PBEsol run on GaAlN2 in #31 finished: calculated E_gap = 2.69 eV
PBEsol run on Ga3AlO6 in #8, ε_[010] = -1%, uniaxial finished: calculated E_gap = 2.66 eV; vs experimental value: Al0.5Ga1.5O3 (alloy, monoclinic beta, C2/m): band gap 5.15 eV (film, XPS energy loss onset)
PBE0@PBE run on Sn4S7Se in #160, ε_[1-100] = +1.5%, uniaxial finished: calculated E_gap = 2.42 eV
PBE run on 4H-SiC in #186, (0001)-plane biaxial strain: +1.5% finished: calculated E_gap = 2.18 eV; vs experimental value: unstrained SiC (4H, P63mc): band gap 3.23 eV (300 K)